DFT results

With r2SCAN+rVV10, we obtain for AgScTe2 in P-421m a mean atomic volume of 26.4 A^3/atom.
Calculations on Ga2CuTi in P4/mmm, tetragonal with r2SCAN+rVV10 yield an E_f of -0.42 eV per atom.
Calculations on Rh in Fm-3m, cubic with r2SCAN+rVV10 yield a bulk modulus of 295 GPa. Measurements on it find a bulk modulus of 276 GPa (fcc, 298 K, annealed).
Calculations on zinc-blende GaSb in F-43m with r²SCAN yield a shear modulus of 34.8 GPa and a Young modulus of 85.7 GPa. In experiments on GaSb (F-43m), the shear modulus is 34.2 GPa (isotropic average of measured elastic constants) and the Young's modulus is 76 GPa (cubic, 298 K).
With r2SCAN+U, we obtain for GaFeLa2O6 in P21/c, monoclinic a mean atomic volume of 12.1 A^3/atom.
With r²SCAN, we obtain for AlPt2Ac in P63/mmc, hexagonal an E_f of -1.18 eV per atom.
Calculations on cubic CaSiO3 perovskite in Pm-3m with HSE06 yield a computed energy band gap of 5.85 eV.
With r²SCAN, we obtain for the (10-10) surface of BaZnBe2O4 in P-62c a surface energy σ of 1.06 J m⁻².
Calculations on Ce2ThO6 in Immm with r²SCAN yield an E_f of -3.87 eV per atom.
Calculations on ordered In0.5Ga1.5O3 in Cm, monoclinic with HSE06 yield an E_f of -1.86 eV per atom.
Calculations on SiF4 in I-43m, cubic with r2SCAN+rVV10 yield a mean atomic volume of 14.4 A^3/atom. Experiment gives it a volume of 15.83 Å³/atom (diffraction).
Calculations on ZrGeSb in P4/nmm with r2SCAN, harmonic yield a r2SCAN frequency of the lowest optical mode at Γ (negative values denote imaginary frequencies) of 97 cm^-1, a largest vibrational wavenumber at the Brillouin-zone centre (r2SCAN, LO shift omitted) of 213 cm^-1, a minimum r2SCAN phonon frequency at cell-doubling zone-boundary points (negative if imaginary) of 56 cm^-1, a r²SCAN minimum phonon frequency (negative if imaginary, otherwise set to 0) of 0 cm^-1, a highest frequency in the r²SCAN phonon dispersion of 218 cm^-1 and a first moment of the normalized r2SCAN phonon density of states of 150 cm^-1.